Computed values

Formula & Symmetry & Functional & Average volume per atom [Å³ per atom] & experiment \\
\hline
Nd$_3$Ga$_3$Ge$_2$O$_{10}$S$_3$ & P-62c, #190 & RPBE & 16.4 & - \\
MoI$_2$ (molybdenum(II) iodide) & Cmce, #64 & r²SCAN0 & 37.6 & volume 34.64 Å³/atom (diffraction) \\
β-NaFeO2-type lithium gallium disulfide & - & r²SCAN+D3 & 19.6 & volume 20.01 Å³/atom (diffraction) \\
BaSnS$_2$ & P2$_1$/c, #14 & DFT-LDA & 26.9 & volume 28.57 Å³/atom (diffraction) \\
rock-salt CsH & Fm-3m & optB88-vdW & 31.1 & volume 32.40 Å³/atom (diffraction) \\
CaV$_2$O$_6$ (calcium metavanadate) & C2/m, #12 & HSE06+D3 & 13.4 & - \\
Ca$_4$LaO(BO$_3$)$_3$ (lanthanum calcium oxoborate) & Cm, #8 & DFT (r2SCAN) & 12.9 & volume 13.01 Å³/atom (diffraction) \\
Li2Pd3B & P4332 & optB88-vdW & 13.2 & volume 12.83 Å³/atom (diffraction) \\
antifluorite dipotassium monosulfide & - & LAK & 33.4 & volume 33.65 Å³/atom (diffraction) \\
La2Ti2O7 & P21 & AM05 & 12.5 & volume 12.65 Å³/atom (diffraction) \\
YbB6 & Pm-3m & revPBE+D3 & 9.7 & - \\
full-Heusler Ru$_2$VGe & - & PBE0 & 13.3 & - \\
La$_2$O$_2$(SO$_4$) (lanthanum oxysulphate) & C2/c, #15 & PBE+D3 & 13.7 & - \\
Heusler Rh2MnGe & Fm-3m & hybrid DFT (HSE06) & 13.8 & - \\
K$_3$B$_6$O$_{10}$Cl (KBOC) & R3m, #160 & BEEF-vdW & 13.6 & volume 12.99 Å³/atom (296 K, diffraction) \\
Cr$_7$C$_3$ (heptachromium tricarbide) & Pnma, #62 & AM05 & 9.1 & volume 9.63 Å³/atom (diffraction) \\